DFT results

| crystal | space group | functional | result | lab value |
|---|---|---|---|---|
| SiGe5N8 | Cc | DFT-PBEsol | Hill-averaged shear modulus G_H 96.02 GPa; aggregate Young's modulus Y (VRH) 244.9 GPa | - |
| rhombohedral ordered ScAl0.5Ga0.5O3 | #146 | DFT-PBEsol | Hill-averaged shear modulus G_H 87.45 GPa; aggregate Young's modulus Y (VRH) 227.3 GPa; highest zone-center phonon frequency of the computed cell 664.9 1/cm; ΔH_mix relative to ScAlO3 (R3c) and ScGaO3 (R3c) 4.618 meV atom⁻¹; Hill-averaged Poisson ratio 0.300; aggregate compressional wave velocity V_P 8.151 km s⁻¹ | - |
| rhombohedral SnBeAs2 | #160 | DFT-PBE | Hill-averaged shear modulus G_H 38.12 GPa; aggregate Young's modulus Y (VRH) 94.04 GPa; elastic modulus C11 114.8 GPa; elastic modulus C12 31.61 GPa; elastic modulus C13 28.03 GPa; elastic modulus C33 124.6 GPa | - |
| WMnCo2P2 | Pmn21 | SevenNet-l3i5 (machine-learned potential) | Hill-averaged shear modulus G_H 65.71 GPa; aggregate Young's modulus Y (VRH) 179.8 GPa | - |
| Mg2InGa3O8 | R-3m | DFT-PBEsol | Hill-averaged shear modulus G_H 72.32 GPa; aggregate Young's modulus Y (VRH) 189.2 GPa; elastic modulus C11 273.9 GPa; elastic modulus C12 114.6 GPa; elastic modulus C13 98.32 GPa; elastic modulus C33 310.4 GPa | - |
| monoclinic VHf3O8 | #8 | SevenNet-0 (machine-learned potential) | Hill-averaged shear modulus G_H 44.70 GPa; aggregate Young's modulus Y (VRH) 121.8 GPa; highest zone-center phonon frequency of the computed cell 804.9 1/cm; Hill-averaged Poisson ratio 0.363; aggregate compressional wave velocity V_P 5.446 km s⁻¹; polycrystalline transverse sound velocity 2.527 km s⁻¹ | - |
| cubic Si4GeC3 | #215 | DFT-PBEsol | Hill-averaged shear modulus G_H 106.5 GPa; aggregate Young's modulus Y (VRH) 260.8 GPa; ΔH_mix relative to SiGe (F-43m) and SiC (F-43m) 419.6 meV atom⁻¹; Hill-averaged Poisson ratio 0.224; empirically estimated Vickers hardness 16.09 GPa; aggregate compressional wave velocity V_P 9.133 km s⁻¹ | - |
| tetragonal InAgCs2BrCl5 | #107 | DFT-PBEsol | Hill-averaged shear modulus G_H 11.94 GPa; aggregate Young's modulus Y (VRH) 31.80 GPa; highest zone-center phonon frequency of the computed cell 265.1 1/cm; ΔH_mix relative to Cs2AgInBr6 (Fm-3m) and Cs2AgInCl6 (Fm-3m) 3.429 meV atom⁻¹; Hill-averaged Poisson ratio 0.332; aggregate compressional wave velocity V_P 3.318 km s⁻¹ | - |
| rhombohedral ordered Zn0.25Cd0.75Te0.25Se0.75 | #160 | PET-OMat-S (machine-learned potential) | Hill-averaged shear modulus G_H 17.07 GPa; aggregate Young's modulus Y (VRH) 45.28 GPa; highest zone-center phonon frequency of the computed cell 173.4 1/cm; ΔH_mix relative to ZnCd3Te4 (P-43m) and ZnCd3Se4 (P-43m) 10.82 meV atom⁻¹ | - |
| Ga3AlO6 | R3 | MACE-MPA-0 (machine-learned potential) | Hill-averaged shear modulus G_H 100.4 GPa; aggregate Young's modulus Y (VRH) 259.9 GPa; elastic modulus C11 381.3 GPa; elastic modulus C12 166.1 GPa; elastic modulus C13 119.6 GPa; elastic modulus C33 334.9 GPa | - |
| diamond cubic Si | #227 | PET-MAD-S 1.6 (machine-learned potential) | Hill-averaged shear modulus G_H 56.00 GPa; aggregate Young's modulus Y (VRH) 138.2 GPa; elastic modulus C11 141.3 GPa; elastic modulus C12 59.34 GPa; elastic modulus C44 69.01 GPa; Hill-averaged Poisson ratio 0.234 | shear modulus = 64.1 GPa, Young's modulus = 169 GPa (diamond, 298 K, in the (111) plane), C11 = 166 GPa (diamond, single crystal, pure), C12 = 65.23 GPa (diamond cubic, single crystal), C44 = 79.51 GPa (298 K), Poisson's ratio = 0.22 (298 K) |
| InAlGa2As3Sb | Cm | SevenNet-l3i5+D3(BJ) (machine-learned potential) | Hill-averaged shear modulus G_H 23.91 GPa; aggregate Young's modulus Y (VRH) 63.05 GPa; highest zone-center phonon frequency of the computed cell 348.2 1/cm; ΔH_mix relative to InGa3As3Sb (Cm) and InAl3As3Sb (Cm) 11.65 meV atom⁻¹; Hill-averaged Poisson ratio 0.318; empirically estimated Vickers hardness 3.611 GPa | - |
| PbZnTe2 | P63mc | DFT (LDA) | Hill-averaged shear modulus G_H 11.35 GPa; aggregate Young's modulus Y (VRH) 29.80 GPa; elastic modulus C11 61.99 GPa; elastic modulus C12 22.69 GPa; elastic modulus C13 12.26 GPa | - |
| CdO | Fm-3m | DFT (LDA) | Hill-averaged shear modulus G_H 65.33 GPa; aggregate Young's modulus Y (VRH) 175.2 GPa; elastic modulus C11 298.5 GPa; elastic modulus C12 126.1 GPa; elastic modulus C44 54.20 GPa; Hill-averaged Poisson ratio 0.341 | - |
| trigonal ordered Si0.5Sn0.25Ge0.25 | #157 | GFN1-xTB (tight binding) | Hill-averaged shear modulus G_H 31.98 GPa; aggregate Young's modulus Y (VRH) 84.28 GPa; elastic modulus C11 125.7 GPa; elastic modulus C12 57.05 GPa; elastic modulus C13 47.24 GPa; elastic modulus C33 139.9 GPa | - |
| HfTiSi4 | Amm2 | PET-OMAD-S (machine-learned potential) | Hill-averaged shear modulus G_H 94.46 GPa; aggregate Young's modulus Y (VRH) 229.1 GPa; Hill-averaged Poisson ratio 0.213; aggregate compressional wave velocity V_P 6.416 km s⁻¹; polycrystalline transverse sound velocity 3.876 km s⁻¹; elastic Debye temperature θ_D 518.3 K | - |
| monoclinic Bi2SeS2 | #6 | PET-OMat-S+D3(BJ) (machine-learned potential) | Hill-averaged shear modulus G_H 16.98 GPa; aggregate Young's modulus Y (VRH) 43.40 GPa; highest zone-center phonon frequency of the computed cell 250.4 1/cm; ΔH_mix relative to Bi2S3 (R-3m) and Bi2Se3 (R-3m) 10.12 meV atom⁻¹ | - |
| tetragonal ordered InSb0.5P0.5 | #115 | MACE-MPA-0+D3(BJ) (machine-learned potential) | Hill-averaged shear modulus G_H 18.45 GPa; aggregate Young's modulus Y (VRH) 49.67 GPa; ΔH_mix relative to InSb (F-43m) and InP (F-43m) 33.23 meV atom⁻¹; Hill-averaged Poisson ratio 0.346; aggregate compressional wave velocity V_P 3.852 km s⁻¹; polycrystalline transverse sound velocity 1.871 km s⁻¹ | - |
| tetragonal MnCuKS2 | #119 | DFT-PBEsol | Hill-averaged shear modulus G_H 19.78 GPa; aggregate Young's modulus Y (VRH) 50.88 GPa; elastic modulus C11 92.90 GPa; elastic modulus C12 20.99 GPa; elastic modulus C13 20.39 GPa; elastic modulus C33 56.71 GPa | - |
| monoclinic Zn2Mg5O7 | #12 | DFT-PBE | Hill-averaged shear modulus G_H 96.65 GPa; aggregate Young's modulus Y (VRH) 240.2 GPa; Hill-averaged Poisson ratio 0.243 | - |
| monoclinic ordered Sn0.125Ge0.125Si0.75 | #8 | DFT (LDA) | Hill-averaged shear modulus G_H 58.01 GPa; aggregate Young's modulus Y (VRH) 142.0 GPa; ΔH_mix relative to GeSi3 (C2/m) and SnSi3 (C2/m) 3.790 meV atom⁻¹; Hill-averaged Poisson ratio 0.224; empirically estimated Vickers hardness 8.760 GPa; aggregate compressional wave velocity V_P 6.800 km s⁻¹ | - |
| rhombohedral Zr2Hf2CN3 | #166 | PET-MAD-S 1.6 (machine-learned potential) | Hill-averaged shear modulus G_H 142.3 GPa; aggregate Young's modulus Y (VRH) 346.2 GPa; elastic modulus C11 389.0 GPa; elastic modulus C12 103.5 GPa; elastic modulus C13 124.9 GPa; elastic modulus C33 347.9 GPa | - |
| Cd2SnO4 | Pbam | DFT-PBEsol | Hill-averaged shear modulus G_H 47.46 GPa; aggregate Young's modulus Y (VRH) 128.7 GPa | - |
| trigonal ordered In0.25Ga0.75Se0.625S0.375 | #156 | MACE-MPA-0+D3(BJ) (machine-learned potential) | Hill-averaged shear modulus G_H 18.58 GPa; aggregate Young's modulus Y (VRH) 46.58 GPa; elastic modulus C11 75.91 GPa; elastic modulus C12 25.67 GPa; elastic modulus C13 10.43 GPa; elastic modulus C33 49.28 GPa | - |